DFT-r2SCAN predicts that Na2BaO (space group P4/nmm) has a D_calc of 2.83 g cm⁻³, an E_hull (compound itself excluded from the hull) of 61 meV per atom, an E_coh of 3.08 eV/atom and a D(EF) of 0.25 per eV per atom. DFT-r2SCAN gives YScTe₂SeS (space group P1, #1) a D_calc of 5.12 g cm⁻³, an E_hull (compound itself excluded from the hull) of 103 meV per atom and an E_coh of 4.59 eV/atom. r²SCAN+rVV10 gives LiGaGeSe4 (space group I-4) an E_form of -0.7 eV/atom. HSE06, on the structure from r²SCAN gives Na₂Gd₃VW₄O₂₀ (space group I-4, #82) an electronic contribution to the dielectric constant of 3.81. Boltzmann equation in r²SCAN+rVV10 predicts that WMoI4 (space group Cmc21) (temperature: 300) has an isotropic average of the lattice thermal conductivity tensor at 300 K (Boltzmann transport, r2SCAN meta-GGA) of 0.70 W/mK, a κ_lat along the lowest-conductivity axis (T = 300 K, BTE, r²SCAN) of 0.40 W/mK, a lattice thermal conductivity anisotropy ratio κ_max/κ_min at 300 K (BTE, r2SCAN) of 2.25, a mean phonon Γ/ω at 300 K (r2SCAN BTE) of 1.68 % and a wave-like tunneling fraction of the lattice thermal conductivity at 300 K from the Boltzmann transport equation with r2SCAN of 6.96 %. DFT-r2SCAN gives K₄ZnGa₁₂P₁₀ (space group I-43m, #217) a cell volume per atom of 21 Å^3/atom. DFT-r2SCAN predicts that Ta₃Al₃C (space group Fd-3m, #227) has a D_calc of 10.45 g cm⁻³, an E_hull (compound itself excluded from the hull) of 49 meV per atom, an E_coh of 6.50 eV/atom and a D(EF) of 0.39 per eV per atom. Meep, on r²SCAN predicts that TaIr₃H (space group Pm-3m, #221) (gap: HSE06, wavelength: 365, period: 100, width: 30, height: 150) has a WGP extinction ratio at 365 nm of 44.8 dB and a WGP transmittance at 365 nm of 64 %. DFT-r2SCAN predicts that HfTa5N3 (space group Cm) has a D_calc of 15.33 g cm⁻³, an E_hull (compound itself excluded from the hull) of 10 meV per atom, an E_coh of 7.83 eV/atom and a D(EF) of 0.29 per eV per atom. DFT-r2SCAN predicts that Rb₂Mo₃O₁₀ (space group C2/c, #15) has a cell volume per atom of 18 Å^3/atom. DFT-r2SCAN predicts that Ni₄Zn₃Al (space group I4/mmm, #139) has a D_calc of 8.18 g cm⁻³, an E_hull (compound itself excluded from the hull) of 7 meV per atom, an E_coh of 3.66 eV/atom and a D(EF) of 0.31 per eV per atom. DFT-r2SCAN gives LaY₂Al₉ (space group R-3m, #166) a r2SCAN electron-phonon resistivity at 300 K in the lowest-resistivity direction, including any SOC correction of 30.53 μΩ-cm. r²SCAN+U+rVV10 gives VOF (space group P21/m) a bulk modulus K of 172 GPa. r²SCAN+rVV10 gives luzonite-type InGa₃N₄ a D_calc of 6.43 g cm⁻³, an E_hull (compound itself excluded from the hull) of 53 meV per atom and an E_coh of 4.38 eV/atom. r²SCAN+rVV10 gives MgCdSb₂ (space group P2₁/c, #14) a cell volume per atom of 29 Å^3/atom. r²SCAN+U gives PbCu₂Ge₂O₇ (space group Cmcm, #63) a shear modulus G of 34 GPa and a modulus of elasticity in tension of 85 GPa. r²SCAN+rVV10 predicts that Zn₃InPSe₃ (space group R3m, #160) has a shear modulus G of 30 GPa and a modulus of elasticity in tension of 78 GPa. DFT-r2SCAN predicts that cubic perovskite SrFeO₃ (space group Pm-3m, #221) has a cell volume per atom of 11 Å^3/atom. DFT-r2SCAN predicts that Zr₅Si₃B (space group P6₃/mcm, #193) has a D_calc of 5.80 g cm⁻³, an E_hull (compound itself excluded from the hull) of 79 meV per atom, an E_coh of 6.28 eV/atom and a D(EF) of 0.61 per eV per atom. DFT-r2SCAN gives the (21-31) surface plane of rhombohedral BaTiO₃ a surface formation energy of 1.1 J m⁻². DFT-HSE06 gives HgCd₂ZnSb₄ (space group P2₁, #4) a cell volume per atom of 28 Å^3/atom. DD-RSH-CAM with spin-orbit coupling predicts that Cu₃AlGeS₅ (space group P1, #1) has a theoretical energy by which the lowest direct gap exceeds the band gap with the DD-RSH-CAM functional of 0.00 eV. a learned potential, quasi-harmonic to first order, on a structure that the potential relaxed and DFT didn't gives Y₂Cu₃GaO₆ (space group C2/m, #12) a mean linear thermal expansivity at 300 K calculated with a machine-learned force field (MLFF) of 3.3 ppm/°C, a MLIP-predicted mean CLTE, 300 K to 1000 K of 4.6 ppm/°C, a thermodynamic Grüneisen parameter at 300 K computed with a machine-learned interatomic potential of 0.54 and a (∂P/∂T)_V at 300 K from a machine-learned interatomic potential of 1.30 MPa/K. DFT-r2SCAN gives zircon-type LuVO₄ (space group I4₁/amd, #141) an E_form of -3.2 eV/atom. r²SCAN+rVV10 gives RaZrSe₃ (space group P6₃cm, #185) a D_calc of 6.25 g cm⁻³, an E_hull (compound itself excluded from the hull) of 12 meV per atom and an E_coh of 5.05 eV/atom. As measured, NaFeO2 (Pna21) has a volume of 13.60 Å³/atom (diffraction). r²SCAN+U gives β-NaFeO₂ a cell volume per atom of 14 Å^3/atom. derived from AMSET without the carriers' screening of phonons (r²SCAN's bands fitted to HSE06's, with spin-orbit coupling), and from the phonons' Boltzmann equation (r²SCAN+rVV10) gives ZrSn₂Se₄ (space group C2/m, #12) a peak n-type ZT at 900 K with the lattice thermal conductivity scaled from 300 K of 0.99. DFT-r2SCAN predicts that the (001) surface of Cs3AsTe4 (space group Pnma) has a surface formation energy of 0.2 J m⁻². DFT-r2SCAN gives ScTaN₂ (space group P6₃/mmc, #194) an E_form of -1.8 eV/atom. DFT-r2SCAN gives CrB-type YGe an electrical resistivity of a square nanowire 8 nm wide at 300 K (r2SCAN) of 20.3 μΩ-cm. DFT-r2SCAN predicts that the (1 0 -1) surface plane of Tl₂Ag₂TeS (space group P2₁/m, #11) has a surface formation energy of 0.2 J m⁻². r²SCAN, of the electrons alone, at long wavelengths gives Sr₂AlSiBO₇ (space group P2₁, #4) a double refraction of 0.013 and a refractive index of 1.694.